First-principles data

Task: estimate the PET-OMat-S (machine-learned potential) result for Cd3GaC [Pm-3m].
Answer: atomic volume 20 A^3/atom

Q: What does GW (G0W0 from PBE) give for MgZnO2 [P-4m2] (+2% biaxial strain in the (001) plane)?
A: The calculated minimum vertical band gap is 3.542 eV.
In the lab, MgZnO2 (alloy, P63mc) shows a band gap of 4.5 eV (film).

Q: What does PET-MAD-S 1.6 (machine-learned potential) give for PtAg2H2 [Immm] (+0.75% uniaxial strain along [010])?
A: The strain energy E$_{s}$ is 0.100 meV/atom and the σ (uniaxial, tension positive) is 0.362 GPa.

Task: estimate the GGA-PBEsol result for YCd$_{3}$ [Fm$\bar{3}$m].
Answer: atomic volume 22 A^3/atom
Experimentally, YCd3 (Fm-3m) has a volume of 25.45 Å³/atom (diffraction).